Simulation summary

According to PET-OMat-S (machine-learned potential), Ba₂Pd₄PSi₃ (P4mm, #99) has a volume per atom of 20.2 Å³/atom.

In experiments on unstrained NaNbS2 (P63/mmc), the volume is 17.81 Å³/atom (diffraction). At the DFT-PBE level, sodium niobium sulfide (NaNbS₂) (P6₃/mmc, #194) (biaxial ε_∥ = -2.4%, (10-10) plane) shows a volume per atom of 17.4 Å³/atom.

Experimentally, PbZrO3 (Pbam) has a volume of 14.27 Å³/atom (100 K, diffraction). At the MACE-MPA-0 (machine-learned potential) level, PbZrO3 (Pnma) shows a volume per atom of 14.6 Å³/atom.

According to r2SCAN+rVV10, ordered InP₀.₂₅As₀.₇₅ (Amm2, #38) has a volume per atom of 27.4 Å³/atom.